{"formula": "demicheleite-(Br) (BiSBr)", "case": "+2.4% uniaxial deformation along [010]", "measured": "BiSBr (Pnma): smallest direct gap 1.97 eV (nanostructure, diffuse reflectance)", "xc": "HSE06@PBE", "calculated minimum direct band gap [eV]": 2.722}
{"formula": "CuAu-type In0.5Ga0.5P", "measured": "In0.5Ga0.5P (alloy, F-43m): band gap 1.9 eV (298 K, direct, random alloy (disordered Ga/In))", "xc": "WC", "calculated minimum direct band gap [eV]": 0.881}
{"formula": "trigonal WMoS2Se2", "sg": "P3m1, #156", "case": "(0001)-plane biaxial strain: +2.4%", "measured": "WMoS2Se2 (alloy, P63/mmc): optical gap 1.74 eV (nanostructure, UV-Vis absorbance)", "xc": "HSE06@PBE", "calculated minimum direct band gap [eV]": 1.842}
{"formula": "zinc blende HfC", "case": "uniaxial [111] strain of +2.4%, laterally clamped", "xc": "PBE0@PBE", "remark": "doubtful: the step to a band edge, which was taken from another method's bands, may not hold here", "calculated minimum direct band gap [eV]": 1.568}